Calculated properties

InTe (P63/mmc)
functional: PBE+D3(BJ)
cell volume per atom: 35.4 Å3/atom
lab value: InTe (Fm-3m): volume = 29.22 Å³/atom (diffraction)

Pb2Si3C3Sn2 (R3m), at 4 GPa
functional: DFT (r2SCAN)
density of electronic states g(E) within roughly 0.2 eV on either side of the Fermi level: 0.243 states/eV per atom

hexagonal GST
functional: HSE06@PBE
calculated band gap: 0.62 eV
lab value: optical gap = 0.5 eV (hexagonal)

PdAuPb4 (I422)
functional: DFT (r2SCAN)
lattice parameter along the a axis: 7.139 Å
unit cell dimension c: 5.883 Å
density ρ: 12.54 g/cm3
average nearest-neighbor distance ⟨dNN⟩: 3.017 Å
minimum first-shell distance around Pd: 2.942 Å
maximum distance from Pd to its first-shell neighbors: 3.055 Å

L12 SnNi3 (Pm-3m)
functional: MACE-MPA-0 (machine-learned potential)
aggregate compressional wave velocity VP: 5.413 km s⁻¹
vt (polycrystal): 2.926 km s⁻¹
Debye characteristic temperature from elastic data: 414.6 K

CsLiSO (P3m1)
functional: SevenNet-0 (machine-learned potential)
lowest optical phonon frequency at Γ (imaginary shown as negative): -79.93 cm-1

ScMnNi4In2 (R-3m)
functional: MACE-MPA-0 (machine-learned potential)
remark: without LO-TO splitting
top zone-centre optical mode: 215 cm-1

ordered W0.5Mo0.5Se2 (P-3m1), at 6 GPa
functional: HSE06@PBE
calculated band gap: 0.98 eV
lab value: W0.5Mo0.5Se2 (monolayer, P63/mmc): optical gap = 1.57 eV (monolayer, 300 K, photoluminescence)

CaP6 (Pm-3m)
functional: MACE-MPA-0 (machine-learned potential)
E_f: 0.52 eV/atom

Ag3CuIn8 (C222), -1.6% uniaxial strain along [100]
functional: DFT-PBE
cell volume per atom: 22.6 Å3/atom

NbMoS3Se (P3m1), +3.6% biaxial strain in the (0001) plane
functional: PBE+D3(BJ)
(0001) out-of-plane strain: -1.075 %

Ti3Ni3Ge2Si (P-6)
functional: MACE-MPA-0 (machine-learned potential)
cell volume per atom: 13.8 Å3/atom

Cs3ZnCl5 (I4/mcm), +1.5% uniaxial strain along [110]
functional: DFT-PBE
remark: doubtful
mh* (harmonic average over directions): 2.236 m0

2H-silicon carbide, -1.5% uniaxial strain along [0001], other dimensions held
functional: Tersoff (force field)
lowest optical phonon frequency at Γ (imaginary shown as negative): 340.6 cm-1

Cs4ZrSnI12 (R-3m)
functional: MACE-MPA-0 (machine-learned potential)
E_f: -1.27 eV/atom

V4C3N (Pm-3m)
functional: DFT (LDA)
E_f: -0.76 eV/atom

rocksalt zirconium nitride (Fm-3m), -2.4% uniaxial strain along [001]
functional: optB86b-vdW
cell volume per atom: 11.8 Å3/atom
lab value: unstrained ZrN (Fm-3m): volume = 11.99 Å³/atom (diffraction)

TaNbAl6 (P-6m2)
functional: DFT-PBEsol
density ρ: 5.729 g/cm3
average nearest-neighbor distance ⟨dNN⟩: 2.776 Å
lattice parameter along the a axis: 5.576 Å
unit cell dimension c: 4.691 Å
⟨d⟩ from the Nb site to its 12 NNs: 2.820 Å

KBa4Sb3O (I4/mcm), -0.75% biaxial strain in the (010) plane
functional: SevenNet-l3i5 (machine-learned potential)
cell volume per atom: 37.2 Å3/atom

ZrRuN2 (P-6m2), on the lattice of ZrTiN2
functional: TPSS
remark: doubtful
mean Fermi speed: 2.576 10⁵ m/s

Y2InN3 (P-3m1), on the lattice of Sc2InN3
functional: PET-OMat-S (machine-learned potential)
bulk modulus B: 299 GPa

Ga5AlP6 (Cm), +1.5% biaxial strain in the (001) plane
functional: HSE06@PBE
calculated band gap: 2.00 eV

luzonite Ga0.75Al0.25As, +2.4% biaxial strain in the (001) plane, other dimensions held
functional: DFT (r2SCAN)
average nearest-neighbor distance ⟨dNN⟩: 2.497 Å
minimum first-shell distance around Ga: 2.500 Å
maximum distance from Ga to its first-shell neighbors: 2.501 Å

tetragonal hafnia, +2% biaxial strain in the (001) plane
functional: DFT-PBE
remark: without LO-TO splitting
top zone-centre optical mode: 625 cm-1
lab value: unstrained HfO2 (P21/c): highest zone-centre phonon = 773 cm⁻¹ (Raman scattering)

CaGdNi8B2 (P6/mmm)
functional: PBE+U
cell volume per atom: 12.6 Å3/atom

Zn3In2S6 (P3m1), +2.25% uniaxial strain along [1-100]
functional: rev-vdW-DF2
cell volume per atom: 21.9 Å3/atom
lab value: unstrained Zn3In2S6 (P3m1): volume = 22.29 Å³/atom (diffraction)

alumotantite (aluminum tantalate), +1% biaxial strain in the (001) plane
functional: DFT-PBEsol
lattice parameter along the a axis: 4.519 Å
lattice parameter b: 11.41 Å
unit cell dimension c: 4.726 Å
density ρ: 7.411 g/cm3
average nearest-neighbor distance ⟨dNN⟩: 1.893 Å
minimum first-shell distance around Al: 1.877 Å
lab value: AlTaO4 (Pbcn): a = 4.473, b = 11.308, c = 4.775 Å (diffraction, on the paper's own axes); unstrained AlTaO4 (alumotantite, Pbcn): density = 7.47 g/cm³

B3SbN2As2 (P3m1)
functional: PET-OMAD-S (machine-learned potential)
remark: without LO-TO splitting
top zone-centre optical mode: 948 cm-1

Co3Ag3Al2 (Fmmm)
functional: DFT-PBEsol
density ρ: 8.567 g/cm3
average nearest-neighbor distance ⟨dNN⟩: 2.650 Å
lattice parameter along the a axis: 7.496 Å
lattice parameter b: 7.497 Å
unit cell dimension c: 7.648 Å
⟨d⟩ from the Ag site to its 12 NNs: 2.668 Å

ZrMoN2 (P-3m1)
functional: PET-OMat-S (machine-learned potential)
cell volume per atom: 11.2 Å3/atom

Pb2SnTiO6 (P4mm), -4.5% biaxial strain in the (001) plane, other dimensions held
functional: DFT-PBE
average nearest-neighbor distance ⟨dNN⟩: 2.024 Å
minimum first-shell distance around Ti: 1.768 Å
maximum distance from Ti to its first-shell neighbors: 1.768 Å

Ir2Si (P6_3/mmc), on the lattice of Ni2Si
functional: WC
calculated band gap: 0.00 eV